Q: What does DFT-LDA give for CoPtNi6Si8 (Pm) (remark: doubtful: it includes the strain energy of another functional's geometry)?
A: The formation energy is -0.63 eV per atom.

Q: What does AM05 give for Mg4Zn4S7Se (P3m1) (remark: doubtful: it includes the strain energy of another functional's geometry)?
A: The formation energy is -1.00 eV per atom.

Q: What does optB88-vdW give for Au2AgSb (P4/mmm) (remark: doubtful)?
A: The density of states within about 0.2 eV of the Fermi level is 0.390 states/eV per atom.

Experimentally, CrPt3 (Pm-3m) has a volume of 14.52 Å³/atom (diffraction).
Q: What does DFT (PBEsol) give for L12 CrPt3 (Pm-3m)?
A: The volume is 14.4 Å³ per atom.

Task: estimate the PET-OMAD-S (machine-learned potential) result for Sc6GaSi (P-6m2) (remark: without LO-TO splitting).
Answer: highest zone-center phonon frequency 276 cm⁻¹

Task: estimate the PBEsol+D3 result for SiCl3 (R-3).
Answer: mean electron effective mass 1.37 electron masses

Q: What does rVV10+SOC give for rhodplumsite (Rh3Pb2S2) (+0.8% biaxial strain in the (0001) plane)?
A: The density of states within about 0.2 eV of the Fermi level is 0.579 states/eV per atom.

Q: What does r2SCAN meta-GGA give for Ba2Cu2Cd2Te5 (P1) (at 0.5 GPa)?
A: The volume is 31.4 Å³ per atom.

Task: estimate the HSE06 hybrid DFT result for CsSnSbBr6 (P312).
Answer: mean electron effective mass 0.68 electron masses

Experiment gives CaO (Fm-3m) a band gap of 6.9 eV (direct, from optical data).
Q: What does HISS+SOC give for CsCl-type calcia?
A: The calculated band gap is 5.40 eV.

Q: What does HSE06 hybrid DFT give for PdIn5 (P4/mmm) (-1.5% uniaxial strain along [110])?
A: The volume is 25.2 Å³ per atom.

Q: What does DFT (PBEsol) give for MnFe3PdNi5 (Pmm2)?
A: The net magnetic moment is 1.38 μB per atom.

Experiment gives unstrained GdNbO4 (monoclinic fergusonite, C2/c) a band gap of 4.93 eV (powder, UV-vis diffuse reflectance).
Q: What does PBE0 give for gadolinium niobate (C2/c) (-1% uniaxial strain along [010]) (remark: doubtful: the k-points may have missed a band edge, or a crossing of bands)?
A: The calculated band gap is 5.91 eV.

Q: What does SevenNet-l3i5 (machine-learned potential) give for Ba2SrSn3O9 (Cmmm)?
A: The volume is 14.4 Å³ per atom.

Q: What does DFT (PBEsol) give for MgPb3S4 (C2/m) (+1% biaxial strain in the (001) plane)?
A: The calculated band gap is 0.67 eV.

In experiments on InP (P63mc), the hole mass is 0.81 m_e (nanostructure, along c, magneto-photoluminescence up to 29 T).
Q: What does optB86b-vdW give for wurtzite indium(III) phosphide (P63mc) (+0.75% shear strain between [0001] and [1-100])?
A: The hole mass (harmonic mean over directions) is 0.141 m_e.

Task: estimate the MACE-MPA-0 (machine-learned potential) result for Sc8TeS3 (I4mm).
Answer: formation energy -1.03 eV per atom

Task: estimate the r2SCAN meta-GGA result for ZrTiPt2Pd4 (P4/mmm).
Answer: volume 15.5 Å³ per atom

Q: What does PET-OMAD-S (machine-learned potential) give for Al4NP2Sb (P1)?
A: The shear modulus (Hill average) is 35.01 GPa, the Young's modulus (Hill average) is 90.39 GPa, the highest zone-centre vibration of the computed cell is 757.2 cm⁻¹, the energy relative to the Pm order with 46% unlike pairs is -9.151 meV/atom, the Poisson's ratio (Hill average) is 0.291 and the longitudinal speed of sound in a polycrystal is 6.121 km/s.

In experiments on unstrained ScCuO2 (3-layer polytype, R-3m), the optical gap is 3.88 eV (powder, UV-vis absorption spectra).
Task: estimate the r2SCAN meta-GGA result for rhombohedral ScCuO2 (+4.5% biaxial strain in the (11-20) plane).
Answer: calculated smallest direct gap 2.462 eV

Task: estimate the HSE06 hybrid DFT result for KRbCd2Ir2Cl12 (C2).
Answer: calculated band gap 3.81 eV

Experimentally, CrB2 (P6/mmm) has a band gap of 0 eV (a metal, no gap).
Q: What does PBEsol+SOC give for chromium diboride (Cmmm) (spins up-up-down-down)?
A: The calculated band gap is 0.00 eV.

Task: estimate the DFT-LDA result for CO2-III (Cmce).
Answer: mean electron effective mass 0.78 electron masses

Q: What does r2SCAN meta-GGA give for LiBa2Fe2N3 (C2/c)?
A: The volume is 17.2 Å³ per atom.